Computed values

Task: estimate the PBE+D3(BJ) result for Ga2 S4 Zn1 (space group P-42m, no. 111).
Answer: average volume per atom 20 Å3/atom

Q: What does EAM (force field) give for TiNi austenite?
A: The average volume per atom is 14 Å3/atom.
As measured, TiNi (P21/m) has a volume of 13.68 Å³/atom (diffraction).